Calculated properties

compound, space group, measured, theory, remark, result
orthorhombic YbCl2 (ytterbium dichloride), No. 61, volume = 25.61 Å³/atom (diffraction), r2SCANh, -, average volume per atom 25.1 Å³/atom
ZnMn2O4, I41/amd, -, PBE+U, -, highest vibrational frequency at Γ including longitudinal-transverse optical splitting 665 1/cm
K2Hg(CN)4, Fd-3m, -, r2SCAN+rVV10, -, c33 23.2 GPa; c44 1.5 GPa; c66 1.5 GPa
cubanite (CuFe2S3), No. 62, -, DFT-r2SCAN, in its own antiferromagnetic order, total magnetic moment per atom 0.00 μ_B/atom
Cr3Si-type V3Ge, -, volume = 13.55 Å³/atom (diffraction), PBE0, -, average volume per atom 13.3 Å³/atom
monoclinic NaSmP2S6, No. 14, -, r2SCAN+rVV10, 4f levels left out, "theoretical smallest direct band-gap energy Eg,dir 3.20 eV"
barium hexaferrite (BaM), -, -, "r2SCAN+U, harmonic", with Born charges and ε∞ in PBEsol+U, highest vibrational frequency at Γ including longitudinal-transverse optical splitting 717 1/cm
SrHfO3, Pnma, formation enthalpy = -426.26 kcal/mol (298 K), DFT-r2SCAN, -, E_form -3.68 eV atom⁻¹